Calculated properties

Q: What does DFT-HSE06 give for Rb2K4SeS2 (P-3m1)?
A: The calculated least direct gap is 3.05 eV, the calculated band gap with spin-orbit coupling is 2.93 eV, the density is 2.34 g/cm³ and the energy above competing phases is 8 meV/atom.

Task: estimate the r2SCAN+rVV10 result for BaZrSn (P4/nmm, tetragonal).
Answer: net magnetic moment 0.0 μB per atom

Q: What does DFT-HSE06 give for Bi16Ge3Si9O47(O2) (P1, triclinic)?
A: The net magnetic moment is 0.0 μB per atom.

Task: estimate the DFT-HSE06 result for NaZn3GaSe5 (P213, cubic).
Answer: calculated band gap 2.3 eV

Q: What does r2SCAN+rVV10 give for Ta17Se3S4 (P4mm, tetragonal)?
A: The density is 13.45 g/cm³, the energy above competing phases is 104 meV/atom, the cohesive energy is 7.23 eV/atom and the states at Fermi level is 0.45 per eV per atom.

Q: What does DFT-r2SCAN give for Cs2Ca2(SO4)3 (P213, cubic) (remark: with most of the surface rearranged)?
A: The mean surface energy of the equilibrium shape is 0.52 J/m², the share of the equilibrium shape on its main form of face is 44 %, the flatness of the equilibrium shape is 1, the elongation of the equilibrium shape is 1 and the formation energy of a 5 nm particle is -2.202 eV per atom.

Task: estimate the G₀W₀@r2SCAN (with r2SCAN's spin-orbit coupling added) result for KNb2Cl9 (P63/mmc, hexagonal).
Answer: calculated least direct gap by G0W0 with spin-orbit coupling 2.20 eV and calculated excess of the least direct gap over the band gap by G0W0 with spin-orbit coupling 0.14 eV

Task: estimate the r2SCAN+rVV10 result for Pb21CoV7O32(PO4)6 (R3, rhombohedral).
Answer: formation energy -2.0 eV per atom

When La2O3 (P-3m1) is measured, the bulk modulus is 113 GPa (powder, high-pressure equation of state).
Q: What does DFT-r2SCAN give for La2O3 (P63mc)?
A: The bulk modulus is 115 GPa.

Q: What does DFT-HSE06 give for Ba5Sc2Sn2O11F2 (I4/mmm)?
A: The calculated least direct gap is 3.59 eV.

Q: What does r2SCAN+rVV10 give for a (221)-oriented surface of L12 LuPd3?
A: The work function is 4.2 eV.

Q: What does DFT-r2SCAN give for a (121)-oriented surface of NbPtAl (Imma, orthorhombic)?
A: The work function is 4.4 eV.

Q: What does DFT-HSE06 give for Cs2PdO2 (I4/mmm, tetragonal)?
A: The calculated band gap is 2.1 eV.

Q: What does r2SCANh give for AgZn16Ge8Si8As31 (P1, triclinic)?
A: The density is 5.05 g/cm³.

Experiment gives AlF3 (R-3c) a formation enthalpy of -1510.4 kJ/mol (single crystal, 298.15 K, fluorine combustion calorimetry).
Q: What does DFT-r2SCAN give for theta-aluminium fluoride?
A: The formation energy is -3.8 eV per atom.

Q: What does r2SCAN+rVV10 give for a (01-1)-oriented surface of BaSi7P10 (P1, triclinic)?
A: The surface energy is 0.9 J/m².